Simulation summary

Crystal; Space group; System; Functional; Remark; Result; experiment
ZnGa2SiN4; Pmm2, orthorhombic; -; PET-OMat-S (machine-learned potential); -; "average lattice thermal conductivity at 300 K 38.71 W/m·K; directionally averaged lattice thermal conductivity at 300 K without isotope scattering 41.16 W/m·K"; -
In3AlP3As; Amm2, orthorhombic; -; PET-MAD-S 1.6 (machine-learned potential); -; "average lattice thermal conductivity at 300 K 27.75 W/m·K; directionally averaged lattice thermal conductivity at 300 K without isotope scattering 27.85 W/m·K"; -
Si; C2/m, monoclinic; -; PET-OMAD-S (machine-learned potential); -; "average lattice thermal conductivity at 300 K 43.43 W/m·K; directionally averaged lattice thermal conductivity at 300 K without isotope scattering 44.60 W/m·K"; Si (diamond cubic, Fd-3m): thermal conductivity 150 W/(m K) (300 K)
zinc blende GaN; F-43m, cubic; +2.25% strain applied along the [111] axis; PET-OMat-S (machine-learned potential); -; "average lattice thermal conductivity at 300 K 164.3 W/m·K; κ_ph(300 K) perpendicular to the c axis 168.2 W/m·K; c-axis lattice thermal conductivity at 300 K 156.7 W/m·K; directionally averaged lattice thermal conductivity at 300 K without isotope scattering 229.5 W/m·K"; "GaN (P63mc): thermal conductivity 2 W/(cm K) (single crystal, 1e+18 carriers per cm³, in the basal plane, 298 K, n-type, laser flash), thermal conductivity 2 W/(cm K) (single crystal, 1e+18 carriers per cm³, along c, 298 K, n-type, laser flash); unstrained GaN (P63mc): thermal conductivity 220 W/(m K)"
2H-ZnS; -; -1.6% strain applied along the [11-20] axis; r²SCAN; -; "average lattice thermal conductivity at 300 K 37.75 W/m·K; κ_ph(300 K) perpendicular to the c axis 37.33 W/m·K; c-axis lattice thermal conductivity at 300 K 38.60 W/m·K; directionally averaged lattice thermal conductivity at 300 K without isotope scattering 42.15 W/m·K"; "ZnS (cubic, F-43m): thermal conductivity 27 W/(m K) (single crystal, undoped); unstrained ZnS (F-43m): thermal conductivity 27 W/(m K) (m-ZnS grade); unstrained ZnS (wurtzite, P63mc): thermal conductivity 27 W/(m K) (in the basal plane)"
Mg3Zn2O5; R-3m, rhombohedral; under an applied pressure of 4 GPa; PET-OMAD-S (machine-learned potential); -; "average lattice thermal conductivity at 300 K 10.48 W/m·K; κ_ph(300 K) perpendicular to the c axis 12.18 W/m·K; c-axis lattice thermal conductivity at 300 K 7.081 W/m·K; directionally averaged lattice thermal conductivity at 300 K without isotope scattering 10.79 W/m·K"; -
LiTaOsSi; F-43m, cubic; -; r²SCAN; -; "average lattice thermal conductivity at 300 K 28.76 W/m·K; directionally averaged lattice thermal conductivity at 300 K without isotope scattering 29.18 W/m·K"; -
antifluorite Rb2O; Fm-3m, cubic; -; PET-MAD-S 1.6+D3(BJ) (machine-learned potential); -; "average lattice thermal conductivity at 300 K 2.943 W/m·K; directionally averaged lattice thermal conductivity at 300 K without isotope scattering 2.949 W/m·K"; -
GeSi3O8; Cmmm, orthorhombic; -; PET-MAD-S 1.6 (machine-learned potential); -; "average lattice thermal conductivity at 300 K 43.75 W/m·K; directionally averaged lattice thermal conductivity at 300 K without isotope scattering 45.44 W/m·K"; -
Ga3PAs2; I-4m2, tetragonal; -; PET-MAD-S 1.6+D3(BJ) (machine-learned potential); -; "average lattice thermal conductivity at 300 K 32.12 W/m·K; κ_ph(300 K) perpendicular to the c axis 35.06 W/m·K; directionally averaged lattice thermal conductivity at 300 K without isotope scattering 32.76 W/m·K"; -
2H-WSe2; -; +1.5% [11-20]/[0001] shear strain; PET-OMat-S+D3(BJ) (machine-learned potential); -; "average lattice thermal conductivity at 300 K 33.56 W/m·K; κ_ph(300 K) perpendicular to the c axis 49.26 W/m·K; c-axis lattice thermal conductivity at 300 K 2.156 W/m·K; directionally averaged lattice thermal conductivity at 300 K without isotope scattering 36.46 W/m·K"; unstrained WSe2 (P63/mmc): thermal conductivity 2.45 W/(m K) (along c, 295 K, time-domain thermoreflectance), thermal conductivity 40 W/(m K) (in the basal plane, 295 K, time-domain thermoreflectance)
TiGeO4; Cmmm, orthorhombic; -; PET-OMat-S (machine-learned potential); -; "average lattice thermal conductivity at 300 K 13.30 W/m·K; directionally averaged lattice thermal conductivity at 300 K without isotope scattering 13.47 W/m·K"; -
ScGaCu2O4; P-3m1; 1 + 1 superlattice; PBEsol; doubtful: two programs disagree under PBEsol; "average lattice thermal conductivity at 300 K 13.99 W/m·K; c-axis lattice thermal conductivity at 300 K 18.64 W/m·K; directionally averaged lattice thermal conductivity at 300 K without isotope scattering 14.21 W/m·K"; -
MgV2O6; C2/m, monoclinic; -; PET-MAD-S 1.6 (machine-learned potential); doubtful: the cells may differ in a second way, such as a distortion that only some of them made, so their differences needn't come from the stated change; "average lattice thermal conductivity at 300 K 2.868 W/m·K; directionally averaged lattice thermal conductivity at 300 K without isotope scattering 2.875 W/m·K"; -
LiZrPtTl; F-43m; -; PET-OMat-S (machine-learned potential); -; "average lattice thermal conductivity at 300 K 4.364 W/m·K; directionally averaged lattice thermal conductivity at 300 K without isotope scattering 4.428 W/m·K"; -
Be2SSe; I-42d, tetragonal; under an applied pressure of 10 GPa; PET-OMat-S (machine-learned potential); -; "average lattice thermal conductivity at 300 K 80.82 W/m·K; κ_ph(300 K) perpendicular to the c axis 80.98 W/m·K; c-axis lattice thermal conductivity at 300 K 80.48 W/m·K; directionally averaged lattice thermal conductivity at 300 K without isotope scattering 106.8 W/m·K"; -
AgAlO2; P63/mmc; -; PET-OMAD-S+D3(BJ) (machine-learned potential); -; "average lattice thermal conductivity at 300 K 47.43 W/m·K; κ_ph(300 K) perpendicular to the c axis 52.51 W/m·K; c-axis lattice thermal conductivity at 300 K 37.26 W/m·K; directionally averaged lattice thermal conductivity at 300 K without isotope scattering 48.02 W/m·K"; -
ScGaAl2N4; P3m1, trigonal; under an applied pressure of 3 GPa; PET-OMat-S (machine-learned potential); -; "average lattice thermal conductivity at 300 K 66.82 W/m·K; κ_ph(300 K) perpendicular to the c axis 84.96 W/m·K; c-axis lattice thermal conductivity at 300 K 30.55 W/m·K; directionally averaged lattice thermal conductivity at 300 K without isotope scattering 68.33 W/m·K"; -
MgS; P42/mnm, tetragonal; -; PET-OMat-S (machine-learned potential); -; "average lattice thermal conductivity at 300 K 16.73 W/m·K; κ_ph(300 K) perpendicular to the c axis 15.10 W/m·K; c-axis lattice thermal conductivity at 300 K 20.00 W/m·K; directionally averaged lattice thermal conductivity at 300 K without isotope scattering 17.24 W/m·K"; -
GaAlO3; R3m, rhombohedral; under an applied pressure of 1.5 GPa; PET-MAD-S 1.6+D3(BJ) (machine-learned potential); -; "average lattice thermal conductivity at 300 K 6.572 W/m·K; κ_ph(300 K) perpendicular to the c axis 5.828 W/m·K; c-axis lattice thermal conductivity at 300 K 8.060 W/m·K; directionally averaged lattice thermal conductivity at 300 K without isotope scattering 6.596 W/m·K"; -
InAl3As4; P-43m, cubic; -0.8% strain applied along the [001] axis; PET-MAD-S 1.6 (machine-learned potential); -; "average lattice thermal conductivity at 300 K 27.84 W/m·K; κ_ph(300 K) perpendicular to the c axis 28.12 W/m·K; c-axis lattice thermal conductivity at 300 K 27.28 W/m·K; directionally averaged lattice thermal conductivity at 300 K without isotope scattering 27.91 W/m·K"; -
InGaAlSb3; Imm2, orthorhombic; -; PET-OMAD-S+D3(BJ) (machine-learned potential); -; "average lattice thermal conductivity at 300 K 9.735 W/m·K; directionally averaged lattice thermal conductivity at 300 K without isotope scattering 9.805 W/m·K"; -
B1 SrO; -; -; PET-MAD-S 1.6 (machine-learned potential); -; "average lattice thermal conductivity at 300 K 12.96 W/m·K; directionally averaged lattice thermal conductivity at 300 K without isotope scattering 13.00 W/m·K"; thermal conductivity 0.12 W/(cm K) (rocksalt, 298 K)
ZnAl2Se4; P-42m, tetragonal; -; PET-OMat-S+D3(BJ) (machine-learned potential); -; "average lattice thermal conductivity at 300 K 10.73 W/m·K; κ_ph(300 K) perpendicular to the c axis 11.76 W/m·K; c-axis lattice thermal conductivity at 300 K 8.683 W/m·K; directionally averaged lattice thermal conductivity at 300 K without isotope scattering 11.31 W/m·K"; -
arsenopyrite-type RuSbTe; P21/c; -; PET-OMat-S+D3(BJ) (machine-learned potential); -; "average lattice thermal conductivity at 300 K 18.89 W/m·K; directionally averaged lattice thermal conductivity at 300 K without isotope scattering 20.04 W/m·K"; -
rock-salt MgSe; Fm-3m; +1.8% shear strain between [110] and [001]; r²SCAN; -; "average lattice thermal conductivity at 300 K 11.03 W/m·K; directionally averaged lattice thermal conductivity at 300 K without isotope scattering 11.39 W/m·K"; -
anatase HfO2; I41/amd, tetragonal; -; PBEsol; doubtful: two programs disagree under PBEsol; "average lattice thermal conductivity at 300 K 16.79 W/m·K; κ_ph(300 K) perpendicular to the c axis 21.11 W/m·K; c-axis lattice thermal conductivity at 300 K 8.132 W/m·K; directionally averaged lattice thermal conductivity at 300 K without isotope scattering 16.85 W/m·K"; "HfO2 (monoclinic, P21/c): thermal conductivity 1.67 W/(m K) (311 K); HfO2 (phase not stated): thermal conductivity 1.14 W/(m K) (298 to 698 K), thermal conductivity 1.73 W/(m K) (ceramic, density 9.0 g/cm3)"
Zn4S3Se; R3m, rhombohedral; -; PET-OMAD-S (machine-learned potential); -; "average lattice thermal conductivity at 300 K 18.04 W/m·K; κ_ph(300 K) perpendicular to the c axis 19.90 W/m·K; c-axis lattice thermal conductivity at 300 K 14.30 W/m·K; directionally averaged lattice thermal conductivity at 300 K without isotope scattering 19.02 W/m·K"; -
diamond (C); -; -1% strain applied along the [110] axis; PET-OMat-S (machine-learned potential); -; "average lattice thermal conductivity at 300 K 2286 W/m·K; directionally averaged lattice thermal conductivity at 300 K without isotope scattering 3232 W/m·K"; unstrained C (Fd-3m): thermal conductivity 2200 W/(m K) (300 K)
Na8SeS3; Pm-3m, cubic; -; r²SCAN; -; "average lattice thermal conductivity at 300 K 3.702 W/m·K; directionally averaged lattice thermal conductivity at 300 K without isotope scattering 3.724 W/m·K"; -
InSb-I; -; under an applied pressure of 3 GPa; PET-OMAD-S+D3(BJ) (machine-learned potential); -; "average lattice thermal conductivity at 300 K 8.620 W/m·K; directionally averaged lattice thermal conductivity at 300 K without isotope scattering 8.661 W/m·K"; InSb (F-43m) at ambient pressure: thermal conductivity 0.166 W/(cm K) (300 K, lattice part)
delafossite CuAlO2; R-3m, rhombohedral; -2% (11-20) biaxial strain; PET-MAD-S 1.6 (machine-learned potential); -; "average lattice thermal conductivity at 300 K 69.26 W/m·K; κ_ph(300 K) perpendicular to the c axis 60.40 W/m·K; c-axis lattice thermal conductivity at 300 K 86.98 W/m·K; directionally averaged lattice thermal conductivity at 300 K without isotope scattering 70.65 W/m·K"; unstrained CuAlO2 (delafossite, R-3m): thermal conductivity 3.5 W/(m K) (298 K), thermal conductivity 3.5 W/(m K) (298 K, bulk material)